crystal & space group & case & theory & remark & result & experimental value \\
\hline
L21 TiCo$_2$Al & - & - & PBEsol+SOC & - & electronic density of states near the Fermi level (within about 0.2 eV) 0.492 states/eV per atom; highest spin moment of any atom 0.573 μ_B; maximum magnitude of the site-projected orbital moment 0.015 μ_B & ordered moment = 0.35 μB (for Co) \\
(11$\bar{2}$0)-oriented Zr$_2$AlC surface & R$\bar{3}$m, #166 & thickness t = 6.6 Å & r²SCAN+SOC & - & electronic density of states near the Fermi level (within about 0.2 eV) 0.729 states/eV per atom & - \\
(100)-oriented YZn$_2$Ga$_2$ surface & I4/mmm, #139 & thickness t = 8.1 Å & vdW-DF3-opt2 & - & electronic density of states near the Fermi level (within about 0.2 eV) 0.430 states/eV per atom & - \\
(110)-oriented Si$_4$C surface & I4$_1$/amd, #141 & thickness t = 9.9 Å & BEEF-vdW & - & electronic density of states near the Fermi level (within about 0.2 eV) 0.215 states/eV per atom & - \\
Ti8Ta & I4/mmm & - & MS-PBEl & - & electronic density of states near the Fermi level (within about 0.2 eV) 1.536 states/eV per atom & - \\
NbMo$_2$SSe$_5$ & Cm, #8 & - & DFT-LDA & - & electronic density of states near the Fermi level (within about 0.2 eV) 0.382 states/eV per atom & - \\
CsCo2P2 & I4/mmm & (100) surface, 5.5 Å film & DFT-LDA & doubtful & electronic density of states near the Fermi level (within about 0.2 eV) 0.977 states/eV per atom & - \\
(100)-oriented Ge$_5$Si$_3$C$_2$ surface & Imm2, #44 & thickness t = 5.4 Å & HSE & doubtful: the cells may differ in a second way, such as a distortion that only some of them made, so their differences needn't come from the stated change & electronic density of states near the Fermi level (within about 0.2 eV) 0.222 states/eV per atom & - \\
(100)-oriented AgCuAu$_2$Sn$_2$ surface & Immm, #71 & thickness t = 7.9 Å & r²SCAN & doubtful & electronic density of states near the Fermi level (within about 0.2 eV) 0.264 states/eV per atom & - \\
AuAg$_4$In & Cmmm, #65 & - & BEEF-vdW & - & electronic density of states near the Fermi level (within about 0.2 eV) 0.285 states/eV per atom & - \\
CuO$_2$ & R$\bar{3}$m, #166 & two-dimensional (2D) nanosheet, 1 monolayer & DFT-LDA & - & electronic density of states near the Fermi level (within about 0.2 eV) 1.589 states/eV per atom & - \\
(100)-oriented ScGeTe surface & P4/nmm, #129 & thickness t = 17.2 Å & v2-sregTM & - & electronic density of states near the Fermi level (within about 0.2 eV) 0.471 states/eV per atom & - \\
RuIr$_2$Co$_2$ & - & thin (0001)-oriented layer, roughly 10 angstroms thick, using the ordered phase's crystallographic axes & GGA-PBEsol & - & electronic density of states near the Fermi level (within about 0.2 eV) 1.547 states/eV per atom; degree of spin polarisation around E$_F$ -7.31 %; highest spin moment of any atom 1.254 μ_B & - \\
Ni5Zn2As & I4/mmm & (100) surface, 9.0 Å film & DFT-LDA & - & electronic density of states near the Fermi level (within about 0.2 eV) 0.856 states/eV per atom & - \\
Y3Rh2Ag & P4/mmm & - & HSE & - & electronic density of states near the Fermi level (within about 0.2 eV) 0.435 states/eV per atom & - \\
(110)-oriented Fe$_3$Ge surface & Fm$\bar{3}$m, #225 & thickness t = 8.0 Å & MGGAC & - & electronic density of states near the Fermi level (within about 0.2 eV) 0.691 states/eV per atom; degree of spin polarisation around E$_F$ -39.20 %; highest spin moment of any atom 2.964 μ_B & - \\
Sc$_2$NiAl$_4$Si$_2$ & - & thin (001)-oriented layer, thickness: approx. 9 Å, indexing: ordered cell, substitution: Lu for outermost Sc & optB88-vdW & - & electronic density of states near the Fermi level (within about 0.2 eV) 0.563 states/eV per atom & - \\
Ti$_2$NbMoC$_4$ & R$\bar{3}$m, #166 & - & r²SCAN & - & electronic density of states near the Fermi level (within about 0.2 eV) 0.369 states/eV per atom & - \\
Pd$_4$Cu$_3$In$_2$ & C2/m, #12 & - & GGA-PBEsol & - & electronic density of states near the Fermi level (within about 0.2 eV) 0.372 states/eV per atom & - \\
YPd$_2$Sn & - & thin (110)-oriented layer, roughly 7 Å in thickness, outermost Pd sites occupied by Au & DFT-LDA & - & electronic density of states near the Fermi level (within about 0.2 eV) 0.449 states/eV per atom & - \\
Ti$_2$WSi$_2$ & - & thin (101)-oriented layer, thickness: approx. 11 Å, indexing: ordered cell, substitution: Nb for outermost Ti & GGA-PBEsol & - & electronic density of states near the Fermi level (within about 0.2 eV) 0.518 states/eV per atom & - \\
SrRuP & P4/nmm & (100) surface, 6.0 Å film & HSE & - & electronic density of states near the Fermi level (within about 0.2 eV) 0.540 states/eV per atom & - \\
(010)-oriented ZrTaC$_2$ surface & Pmmn, #59 & thickness t = 6.8 Å & optB88-vdW & - & electronic density of states near the Fermi level (within about 0.2 eV) 0.283 states/eV per atom & - \\
La$_6$CN$_2$ & P$\bar{1}$, #2 & - & HSE & - & electronic density of states near the Fermi level (within about 0.2 eV) 0.698 states/eV per atom & - \\
AgOF & C2/m, #12 & - & DFT-LDA & - & electronic density of states near the Fermi level (within about 0.2 eV) 0.746 states/eV per atom & - \\
YPt$_3$As & I4mm, #107 & - & DFT-LDA & - & electronic density of states near the Fermi level (within about 0.2 eV) 0.418 states/eV per atom & - \\
(010)-oriented VAu surface & P2$_1$/m, #11 & thickness t = 5.5 Å & PBEsol+D3(BJ)-ATM & - & electronic density of states near the Fermi level (within about 0.2 eV) 0.815 states/eV per atom & - \\
(100)-oriented Cu$_8$P surface & I4/mmm, #139 & thickness t = 11.3 Å & vdW-DF2 & - & electronic density of states near the Fermi level (within about 0.2 eV) 0.309 states/eV per atom & - \\
MnRh$_2$Al & Fm$\bar{3}$m, #225 & - & r²SCAN & - & electronic density of states near the Fermi level (within about 0.2 eV) 0.588 states/eV per atom; average Fermi velocity 3.131 10⁵ m/s; degree of spin polarisation around E$_F$ 61.57 %; highest spin moment of any atom 3.836 μ_B & - \\
(100)-oriented FeIr$_2$Rh surface & I4/mmm, #139 & thickness t = 7.6 Å & TM & - & electronic density of states near the Fermi level (within about 0.2 eV) 1.116 states/eV per atom; degree of spin polarisation around E$_F$ -5.28 %; highest spin moment of any atom 3.074 μ_B & - \\
Ti$_4$IrCu & P4/mmm, #123 & - & HSE03 & - & electronic density of states near the Fermi level (within about 0.2 eV) 0.418 states/eV per atom & - \\
(110)-oriented Hf$_3$Mn$_2$Fe surface & P4/mmm, #123 & thickness t = 8.8 Å & GGA-PBEsol & - & electronic density of states near the Fermi level (within about 0.2 eV) 1.031 states/eV per atom; degree of spin polarisation around E$_F$ -54.07 %; highest spin moment of any atom 2.435 μ_B & - \\